Simulation summary

rhombohedral zinc metastannate (R3m); HSE06+D3(BJ); theoretical min. direct gap 0.233 eV [lab value: ZnSnO3 (R-3): band gap = 3.7 eV (powder, optical absorption)]